Computed values

Neutral v_Pt in ThPt2Si2 in Immm (referenced to the elemental phases, 25 atoms per supercell, biaxial ε_∥ = -1.2% in (100)) was studied in DFT (r2SCAN) (remark: doubtful: it includes the strain energy of another functional's geometry), where its formation enthalpy equals 1.3 eV.
the Ta2NbCN2(010) surface in Amm2 (film 9.1 angstroms in thickness) was studied in DFT (LDA), where its surface energy per unit area equals 3.8 J/m2.
A (010)-oriented film of TiSi (~13 Å thick) was studied in PW91, where its electronic density of states near the Fermi level (within about 0.2 eV) equals 0.668 states/eV per atom.
Neutral H_i in 3C-SiC (54-atom cell, C-rich growth conditions) was studied in WC (remark: doubtful: it includes the strain energy of another functional's geometry), where its formation enthalpy equals 2.4 eV.
Within RPBE, the NaFeO2(11-20) surface in R-3m (film 4.3 angstroms in thickness) (remark: doubtful: it includes the strain energy of another functional's geometry) is found to have a surface energy per unit area of 0.4 J/m2.
Within rev-vdW-DF2, GeSb2Se4 in R3m is found to have a V/N of 26 A^3/atom.
Within DFT (r2SCAN), PbSb2O6-type CaSb2O6 in P-31m is found to have a formation energy from the elements of -2.1 eV per atom.
Within DFT-PBEsol, sphalerite ZnSe is found to have a V/N of 23 A^3/atom. In the lab, ZnSe (F-43m) shows a volume of 22.76 Å³/atom (diffraction).
A 2D slab of WMoS4 in C2/m (1-layer) was studied in SevenNet-l3i5+D3(BJ) (machine-learned potential), where its formation energy from the elements equals -0.9 eV per atom.
Within HSE06@PBE, a 2D slab of PbFCl-type BiOBr (2L) is found to have a CBM depth below vacuum of 4.6 eV.
Within DFT (LDA), the δ-Ni2Al3(0001) surface (film 19.7 angstroms in thickness) is found to have a workfunction of 4.4 eV.
Neutral H_i in 4H-SnSe2 ((0001)-oriented, in-plane biaxial strain of -3%, supercell size 24 atoms) was studied in DFT (LDA), where its calculated electronic gap between occupied and empty levels equals 0.000 eV.